DFT results

V3Zn (Pm-3n) by r²SCAN -> density ρ 6.57 g/cm³, decomposition energy (negative if stable) 27 meV/atom, atomization energy per atom 3.89 eV per atom, D(EF) 1.12 per eV per atom
orthorhombic CaMnO3 (calcium manganite) (Pnma) by r2SCAN+U+rVV10 -> bulk modulus B 198 GPa [expt.: bulk modulus = 195 GPa (orthorhombic perovskite, 300 K, synchrotron powder XRD in diamond anvil cell)]
monoclinic Lu15ScZr16O56 (C2) by HSE -> calculated bandgap 5.8 eV
Ru4AlGe3 (R3), (10-11) surface by r²SCAN -> Ead (intact N2, r2SCAN) -1.11 eV
rhombohedral Ti3Ir3Al2 (R-3m) by r²SCAN -> formation energy from the elements -0.7 eV per atom
monoclinic CSe15O32 (Cm) by HSE06+D3 -> calculated bandgap 4.6 eV
orthorhombic dicalcium silicide by r²SCAN -> density ρ 2.18 g/cm³, decomposition energy (negative if stable) -43 meV/atom, atomization energy per atom 3.49 eV per atom [expt.: density = 2.17 g/cm³ (PbCl2 type)]
GeSiTe3 (P-31m) by r2SCAN+D4 -> atomic volume 29 Å³/atom
rhombohedral Ni3S8 (R-3) by r2SCAN+rVV10 -> atomic volume 16 Å³/atom
Ti2TlC MAX phase by r²SCAN -> density ρ 8.49 g/cm³, decomposition energy (negative if stable) -42 meV/atom, atomization energy per atom 5.45 eV per atom, D(EF) 0.28 per eV per atom [expt.: density = 8.63 g/cm³ (theoretical density from lattice parameters)]
triclinic Pt13B2 (P-1), boron self-interstitial by r²SCAN -> volume occupied by a single inserted B atom 6.7 Å³, change in total magnetic moment of the cell on adding one B atom 0.00 μB
FeCo5Al4 (P4/mmm), (111) surface by r²SCAN -> surface formation energy 2.5 J/m2
cubic ordered Mg0.25Zn0.75Se (P-43m) by r2SCAN+rVV10 -> density ρ 4.77 g/cm³, decomposition energy (negative if stable) 18 meV/atom, atomization energy per atom 3.17 eV per atom
monoclinic Cu8PdAl15O32 (C2/m) by r2SCAN+U -> shear modulus μ 91 GPa, E 236 GPa
triclinic Ag16Ge7O20(PO4) (P1) by HSE -> calculated bandgap 0.0 eV
monoclinic Ti8C2N3 (C2/m) by r²SCAN -> atomic volume 12 Å³/atom
wolframite InTaO4 (P2/c) by r²SCAN -> static dielectric constant 17
cubic LaPd3Te4 (Pm-3n) by r²SCAN -> formation energy from the elements -0.8 eV per atom
(100) orthorhombic CdFeO3 surface (Pnma) by r²SCAN -> electron work function 6.2 eV
tetragonal LiAg (I41/amd) by r²SCAN -> density ρ 5.80 g/cm³, decomposition energy (negative if stable) 17 meV/atom, atomization energy per atom 2.38 eV per atom, D(EF) 0.32 per eV per atom [expt.: LiAg (CsCl type, Pm-3m): density = 5.99 g/cm³]
orthorhombic CuGeAsTe (I212121) by r2SCAN+rVV10 -> density ρ 5.87 g/cm³, decomposition energy (negative if stable) 44 meV/atom, atomization energy per atom 3.48 eV per atom
(102) tetragonal Y3PtAg2 surface (P4/mmm) by r²SCAN -> surface formation energy 1.2 J/m2
orthorhombic TaVO5 (Pnma) by HSE -> min[E_CB2(k) − E_CB1(k)] for k near the CBM (HSE06, up to 5 eV) 0.07 eV
trigonal AlGeTe3 (P-31m) by HSE -> calculated minimum direct band gap 1.86 eV, density ρ 4.95 g/cm³, decomposition energy (negative if stable) 1 meV/atom